Within r2SCAN, Ti₃Pt (space group Pm-3n, No. 223) (spin polarisation off) is found to have a bulk modulus of 169 GPa.
Within r2SCAN+rVV10, rock-salt SrTe is found to have a bulk modulus of 37 GPa. Experiment gives it a bulk modulus of 40 GPa (powder, high-pressure X-ray diffraction).